Calculated properties

Au$_{9}$CuAg$_{2}$ [Cmmm], at 8 GPa | hybrid DFT (HSE06) | computed E$_{gap}$: 0.00 eV
Ge$_{3}$Sn$_{3}$Si$_{2}$ [Cm], +1.5% biaxial strain in the (001) plane, other dimensions held | hybrid DFT (HSE06) | computed E$_{gap}$: 0.60 eV
HfZrTiTe$_{6}$ [Cm] | r²SCAN+D3(BJ) | computed E$_{gap}$: 0.00 eV
UCo$_{4}$Al [F$\bar{4}$3m] | hybrid DFT (HSE06) | computed E$_{gap}$: 0.00 eV
AgCu$_{2}$PO$_{4}$ [I$\bar{4}$2m] | DFT (r2SCAN) | computed E$_{gap}$: 0.00 eV
hexagonal WC, +1.5% uniaxial strain along [11-20] | hybrid DFT (HSE06) | computed E$_{gap}$: 0.00 eV; vs experiment: unstrained WC (P-6m2): band gap 0 eV (a metal, no gap)
inverse perovskite Ti$_{3}$InN, +2.4% biaxial strain in the (111) plane, other dimensions held | DFT (r2SCAN) | computed E$_{gap}$: 0.00 eV
ZrTiO4 [I-4m2] | hybrid DFT (HSE06) | computed E$_{gap}$: 3.72 eV; vs experiment: ZrTiO4 (alloy, Pbcn): band gap 3.65 eV (diffuse reflectance at room temperature)
La4CoBiSb [Amm2] | hybrid DFT (HSE06) | computed E$_{gap}$: 0.00 eV
CoMo$_{2}$Si$_{2}$ [C2/m] | DFT (r2SCAN) | computed E$_{gap}$: 0.00 eV
NaAl$_{2}$TaO$_{6}$ [R$\bar{3}$] | DFT (LDA) | computed E$_{gap}$: 4.37 eV
kotulskite (PdTe) | HSE03 | computed E$_{gap}$: 0.00 eV; vs experiment: band gap 0 eV (NiAs type, a metal, no gap)